{"formula": "NiPt(CN)6", "sg": "Fm-3m, No. 225", "xc": "r2SCAN meta-GGA", "average frequency weighted by the Ni partial VDOS [cm⁻¹]": 215, "average frequency weighted by the Pt partial VDOS [cm⁻¹]": 176, "average frequency weighted by the C partial VDOS [cm⁻¹]": 750, "average frequency weighted by the N partial VDOS [cm⁻¹]": 588}
{"formula": "rutile PbO2", "xc": "r2SCAN meta-GGA", "average phonon wavenumber [cm⁻¹]": 296, "Debye temperature from the mean phonon frequency [K]": 568, "width of the largest phonon bandgap [cm⁻¹]": 80, "zero-point energy correction [meV per atom]": 55.1, "gravimetric heat capacity at constant volume (298 K) [J g⁻¹ K⁻¹]": 0.255}
{"formula": "Ca2AuN", "sg": "Cmcm, No. 63", "xc": "r2SCAN meta-GGA", "average phonon wavenumber [cm⁻¹]": 205, "Debye temperature from the mean phonon frequency [K]": 393, "width of the largest phonon bandgap [cm⁻¹]": 0, "zero-point energy correction [meV per atom]": 38.1, "gravimetric heat capacity at constant volume (298 K) [J g⁻¹ K⁻¹]": 0.309}
{"formula": "Ba2LuBiO6", "sg": "R-3, No. 148", "xc": "r2SCAN meta-GGA", "average frequency weighted by the Ba partial VDOS [cm⁻¹]": 96, "average frequency weighted by the Lu partial VDOS [cm⁻¹]": 144, "average frequency weighted by the Bi partial VDOS [cm⁻¹]": 171, "average frequency weighted by the O partial VDOS [cm⁻¹]": 351}
{"formula": "Ba2Ni(BO3)2", "sg": "C2/m", "xc": "r2SCAN+U", "average frequency weighted by the Ba partial VDOS [cm⁻¹]": 112, "average frequency weighted by the Ni partial VDOS [cm⁻¹]": 195, "average frequency weighted by the B partial VDOS [cm⁻¹]": 880, "average frequency weighted by the O partial VDOS [cm⁻¹]": 453}
{"formula": "RbLiMoO4", "sg": "Cc, No. 9", "xc": "r2SCAN meta-GGA", "average frequency weighted by the Rb partial VDOS [cm⁻¹]": 73, "average frequency weighted by the Li partial VDOS [cm⁻¹]": 437, "average frequency weighted by the Mo partial VDOS [cm⁻¹]": 290, "average frequency weighted by the O partial VDOS [cm⁻¹]": 418}
{"formula": "CoZr2S4", "sg": "Cm, No. 8", "xc": "r2SCAN meta-GGA", "average phonon wavenumber [cm⁻¹]": 226, "Debye temperature from the mean phonon frequency [K]": 433, "width of the largest phonon bandgap [cm⁻¹]": 27, "zero-point energy correction [meV per atom]": 42.0, "gravimetric heat capacity at constant volume (298 K) [J g⁻¹ K⁻¹]": 0.423}
{"formula": "Gd2ZrO5", "sg": "Cmcm, No. 63", "xc": "r2SCAN meta-GGA", "average frequency weighted by the Gd partial VDOS [cm⁻¹]": 147, "average frequency weighted by the Zr partial VDOS [cm⁻¹]": 224, "average frequency weighted by the O partial VDOS [cm⁻¹]": 399}
{"formula": "La2NiPtO6", "sg": "P21/c", "xc": "r2SCAN+U", "average frequency weighted by the La partial VDOS [cm⁻¹]": 132, "average frequency weighted by the Ni partial VDOS [cm⁻¹]": 221, "average frequency weighted by the Pt partial VDOS [cm⁻¹]": 192, "average frequency weighted by the O partial VDOS [cm⁻¹]": 404}
{"formula": "CuInTe2", "sg": "Pmn21, No. 31", "measured": "CuInTe2 (I-42d): Debye temperature = 195 K (calorimetric, specific heat)", "xc": "r2SCAN+rVV10", "average phonon wavenumber [cm⁻¹]": 114, "Debye temperature from the mean phonon frequency [K]": 219, "width of the largest phonon bandgap [cm⁻¹]": 7, "zero-point energy correction [meV per atom]": 21.2, "gravimetric heat capacity at constant volume (298 K) [J g⁻¹ K⁻¹]": 0.223}
{"formula": "brannerite-type ZnV2O6", "xc": "r2SCAN meta-GGA", "average frequency weighted by the Zn partial VDOS [cm⁻¹]": 143, "average frequency weighted by the V partial VDOS [cm⁻¹]": 383, "average frequency weighted by the O partial VDOS [cm⁻¹]": 445}
{"formula": "Lu3BiO3", "sg": "C2/m, No. 12", "xc": "r2SCAN meta-GGA", "average phonon wavenumber [cm⁻¹]": 231, "Debye temperature from the mean phonon frequency [K]": 442, "width of the largest phonon bandgap [cm⁻¹]": 27, "zero-point energy correction [meV per atom]": 42.9, "gravimetric heat capacity at constant volume (298 K) [J g⁻¹ K⁻¹]": 0.195}
{"formula": "AlRhF6", "sg": "R-3, No. 148", "xc": "r2SCAN meta-GGA", "average frequency weighted by the Al partial VDOS [cm⁻¹]": 446, "average frequency weighted by the Rh partial VDOS [cm⁻¹]": 264, "average frequency weighted by the F partial VDOS [cm⁻¹]": 362}
{"formula": "Ag6ZnF12", "sg": "R-3, No. 148", "xc": "r2SCAN meta-GGA", "average phonon wavenumber [cm⁻¹]": 187, "Debye temperature from the mean phonon frequency [K]": 358, "width of the largest phonon bandgap [cm⁻¹]": 48, "zero-point energy correction [meV per atom]": 34.7, "gravimetric heat capacity at constant volume (298 K) [J g⁻¹ K⁻¹]": 0.463}
{"formula": "SrCaMgAsP", "sg": "Cmc21", "xc": "r2SCAN+rVV10", "average frequency weighted by the Sr partial VDOS [cm⁻¹]": 104, "average frequency weighted by the Ca partial VDOS [cm⁻¹]": 185, "average frequency weighted by the Mg partial VDOS [cm⁻¹]": 252, "average frequency weighted by the As partial VDOS [cm⁻¹]": 139, "average frequency weighted by the P partial VDOS [cm⁻¹]": 227}
{"formula": "B6P", "sg": "R-3m, No. 166", "xc": "r2SCAN meta-GGA", "average frequency weighted by the B partial VDOS [cm⁻¹]": 730, "average frequency weighted by the P partial VDOS [cm⁻¹]": 433}